First-principles data

compound & space group & system & theory & remark & result & experimental value \\
\hline
IrPtAl2 & Cmme & - & r2SCAN meta-GGA & - & density 12.87 g/cm3; average nearest-neighbour interatomic distance 2.571 Å; unit cell dimension a 5.339 Å; lattice parameter b 8.117 Å; cell length c 5.254 Å; average distance from Pt to its 12 nearest neighbors 2.752 Å & - \\
TaSiCSn & R3m & - & r2SCAN meta-GGA & without LO-TO splitting & highest Γ-point phonon frequency 897 cm-1 & - \\
Mg3Ir2RhAl3 & P-62m & - & HSE06 hybrid DFT & - & E_f -0.67 eV per atom & - \\
Pb4SnS2Se3 & Imm2 & - & PET-OMat-S (machine-learned potential) & - & volume per atom 28.4 Å3/atom & - \\
ordered Cs0.2Rb0.8F & C2/m & - & DFT-LDA & - & computed bandgap 5.25 eV & - \\
3R-MoTe2 & - & -1.5% biaxial strain in the (0001) plane & TM & - & computed direct band gap 1.205 eV & unstrained MoTe2 (P63/mmc): smallest direct gap = 1.03 eV (room-temperature photoluminescence) \\
RbHS & Cmcm & +2% biaxial strain in the (001) plane & DFT-LDA & - & computed direct band gap 2.882 eV & - \\
ordered YP0.25Sb0.75 & Cmmm & - & PET-OMAD-S (machine-learned potential) & - & B0 68 GPa & - \\
Pt5InGe & P4/mmm & - & r2SCAN meta-GGA & - & volume per atom 16.3 Å3/atom & - \\
Ti2FeSn3 & Cmmm & - & SevenNet-0 (machine-learned potential) & not the ground state & lowest optical phonon frequency at Γ (imaginary shown as negative) -43.50 cm-1 & - \\
PtTiZr2 & P4/mmm & on the lattice of Zr2TiNi & DFT (PBEsol) & - & lowest optical phonon frequency at Γ (imaginary shown as negative) 119.0 cm-1 & - \\
CuPt & P4/nmm & - & SG4 & - & computed bandgap 0.00 eV & - \\
SnTi4GeAs2Te4 & I-42m & at 6 GPa & HSE06+D3(BJ) & - & D(E) averaged from about 0.4 eV below to about 0.4 eV above EF 0.288 states/eV per atom & - \\
Cd3Hg2S2Te3 & Imm2 & - & PET-MAD-S 1.6 (machine-learned potential) & - & lowest optical phonon frequency at Γ (imaginary shown as negative) 14.93 cm-1 & - \\
Hf3Ir6Zn2Ga & Immm & - & DFT (PBEsol) & - & volume per atom 15.3 Å3/atom & - \\
TlYGeBr6 & P312 & - & mBEEF & - & directional harmonic mean hole mass ⟨1/mh*⟩⁻¹ 2.093 m0 & - \\
IrKS2 & R3m & +3% uniaxial strain along [0001], other dimensions held & HSE06 hybrid DFT & - & lowest optical phonon frequency at Γ (imaginary shown as negative) 91.35 cm-1 & - \\
CsCl-type AlCo & - & +1.2% shear strain between [110] and [001] & HSE06 hybrid DFT & - & D(E) averaged from about 0.2 eV below to about 0.2 eV above EF 0.199 states/eV per atom; mean Fermi speed 3.568 10⁵ m/s; strain energy 0.852 meV/atom; τ_shear 2.055 GPa & - \\
ZnAgCuSiSTe3 & P1 & +0.8% biaxial strain in the (001) plane & HSE06 hybrid DFT & - & computed direct band gap 1.120 eV; strain energy 0.651 meV/atom; mean in-plane stress σ∥ (positive = tensile) 0.491 GPa & - \\
Al2In2PAs3 & P3m1 & -1.2% biaxial strain in the (10-10) plane & DD-RSH-CAM & - & computed bandgap 1.71 eV & - \\
TlNa2KCl4 & P2/m & - & HSE03 & - & conduction-band effective mass 0.79 m0 & - \\
HfScMg & P3m1 & - & r2SCAN meta-GGA & - & E_f 0.03 eV per atom & - \\
CdK2Cl2Br2 & I4/mmm & - & PET-OMat-S+D3(BJ) (machine-learned potential) & - & C44 2.94 GPa; ν_VRH 0.359; polycrystalline longitudinal sound velocity 3.103 km/s; polycrystalline transverse sound velocity 1.456 km/s; Debye temperature derived from elastic moduli 154.4 K & - \\
GaTaSCl4 & C2 & - & optB88-vdW & - & volume per atom 24.9 Å3/atom & - \\